Computed values

Within HSE06, orthorhombic Y<sub>3</sub>Au<sub>3</sub>Ag<sub>3</sub>Al<sub>2</sub>Ga in Imm2 (uniaxial strain ∥ [001]: +2.4%) is found to have a computed band gap of 0.00 eV.
Within HSE06, orthorhombic MgZrTiO<sub>5</sub> in Cmc2<sub>1</sub> (2 GPa) is found to have a computed smallest direct gap of 5.130 eV.
β-strontium carbodiimide (4 GPa) was studied in rev-vdW-DF2, where its volume equals 16.4 Å³ per atom. In the lab, SrCN2 (R-3m) at ambient pressure shows a volume of 17.12 Å³/atom (293 K, diffraction).
Within r²SCAN, cubic WTa in Fd-3m is found to have a density of states within about 0.2 eV of the Fermi level of 0.711 states/eV per atom, a Drude plasma energy (mean over directions) of 7.890 eV and a resistivity times mean free path, ρλ (mean over directions) of 6.422 10⁻¹⁶ Ω m².
monoclinic Pb<sub>3</sub>S<sub>2</sub>Br<sub>2</sub> in C2/m was studied in r²SCAN, where its lattice constant a equals 13.98 Å, its lattice constant b equals 4.229 Å, its lattice constant c equals 8.041 Å, its density equals 6.018 g/cm³, its mean distance to the nearest neighbour equals 2.873 Å and its β of the conventional cell equals 100.9 °.
tetragonal TaNb<sub>2</sub>Sb<sub>3</sub> in I4<sub>1</sub>md was studied in PBEsol, where its formation energy equals -0.15 eV per atom.
tetragonal barium triselenide in P-42<sub>1</sub>m (uniaxial strain ∥ [100]: +3.6%) was studied in HSE06, where its computed band gap equals 1.75 eV. In the lab, unstrained BaSe3 (P-421m) shows a band gap of 1.6 eV (powder, optical absorption edge).
Sc3CuRh2Ga3 in P-62m was studied in PBEsol, where its density of states within about 0.2 eV of the Fermi level equals 0.626 states/eV per atom.